DFT results

PBEsol+U gives marshite (copper(I) iodide) a volume of 27 Å³/atom. As measured, it has a volume of 29.08 Å³/atom (diffraction). PBE predicts that CaV2O6 (C2/m) (at 1.5 GPa) has a hole mass (harmonic mean over directions) of 3.090 m_e.